crystal, symmetry, case, functional, remark, heat of formation [eV/atom], measured
O6RuSr2Ta, "P4/mmm, tetragonal", -, PBE, doubtful: it includes the strain energy of another functional's geometry, -2.41, -
AlIn2P3, "P-3m1, trigonal", -, r2SCAN, doubtful: it includes the strain energy of another functional's geometry, -0.16, -
Na4O3Sn, "Cc, monoclinic", -, PBEsol, -, -1.42, -
CK4PbTe, "R3m, rhombohedral", -, PBE, -, 0.04, -
AgTlS2, I-4m2, -, r2SCAN, -, 0.05, -
In6NP5, "C222, orthorhombic", -, SevenNet-0 (machine-learned potential), -, -0.09, -
C15 CaPt2, "Fd-3m, cubic", -, PET-OMat-S (machine-learned potential), -, -0.95, -
Se10Ta2TiZr2, "P3m1, trigonal", -, RPBE, doubtful: it includes the strain energy of another functional's geometry, -0.97, -
HfVN2, Imm2, -, PBEsol, -, -1.37, -
Sn3GeO8, P2, -, PBE, -, -1.41, -
CuGaNi4Se8, "F-43m, cubic", -, MACE-MPA-0 (machine-learned potential), -, -0.31, -
Bi2HgSn, "R3m, rhombohedral", -, LDA+SOC, doubtful: it includes the strain energy of another functional's geometry, 0.12, -
CdHgSSe, "R3m, rhombohedral", -, PBEsol, -, -0.40, -
Al3As2GaPSb, "Amm2, orthorhombic", -, PBE, -, -0.37, -
BiSbSe3, "Pnma, orthorhombic", -, r2SCAN+D4, -, -0.36, -
AlAsIn2P2, "P3m1, trigonal", -, PBE+D3, -, -0.34, -
Au4InGa, C2, -, PBE, -, -0.13, -
HfO8Zr3, "P-4m2, tetragonal", -, WC, doubtful: it includes the strain energy of another functional's geometry, -3.53, -
AlGe2V, "R3m, rhombohedral", -, PBEsol, -, 0.12, -
MoN2Ru, "R-3m, rhombohedral", -, PET-OMat-S (machine-learned potential), -, 0.27, -
Pb2ZrTiO6, P4/mmm, started as Cmmm, PBE, -, -2.37, -
CuSbS2 (copper antimony disulfide), "R3m, rhombohedral", -, PBEsol, -, -0.06, "CuSbS2 (Pnma): formation enthalpy -126.9 kJ/mol (powder, 298 K, EMF with a Cu+ solid electrolyte)"
AsLaSe3, "P21/m, monoclinic", -, PBE, -, -1.04, -
Sr2GaTaO6 (strontium gallium tantalate), "C2/m, monoclinic", -, PBE, -, -2.77, -
Fe2PSe5, "Imma, orthorhombic", -, PBEsol, -, 0.06, -
AlGaN2, "P3m1, trigonal", ordered P3m1 structure with 17% unlike-atom pairs, SevenNet-0 (machine-learned potential), -, -0.99, -
C2GeSn2, "Imm2, orthorhombic", -, PET-OMAD-S (machine-learned potential), -, 0.71, -
Al3Ga2PAs4, R3m, -, PBE+D3(BJ), -, -0.42, -
Au2CuSn3, P63/mcm, -, PBEsol, -, -0.15, -
HfZrO4 (HZO), "P21/m, monoclinic", -, RPBE, doubtful: it includes the strain energy of another functional's geometry, -3.23, -
Ba2Cl2CsP, "P-6m2, hexagonal", -, PBEsol+D3(BJ), -, -1.80, -
BrClCuIn, "Amm2, orthorhombic", -, optB88-vdW, -, -0.63, -